Calculated properties

MGGAC gives a freestanding sheet of Sb2SeTe2 in P-1, No. 2 (1 layer) a calculated band gap of 1.21 eV. As measured, bulk Sb2SeTe2 (alloy, R-3m) has a band gap of 0.24 eV (300 K, infrared transmission). DFT-HSE06 predicts that a (010)-oriented Cu2SiTe3 surface in Cc, No. 9 (6.2 Å film) has a calculated band gap of 0.00 eV. HSEsol gives a (110)-oriented surface of Fe5Co3PtNi intermetallic in P4mm, No. 99 (7.7 Å film) a calculated band gap of 0.00 eV. DFT-HSE06 gives tantalum tungsten nitride (Ta2WN3) in P-6m2, No. 187 a calculated band gap of 0.00 eV.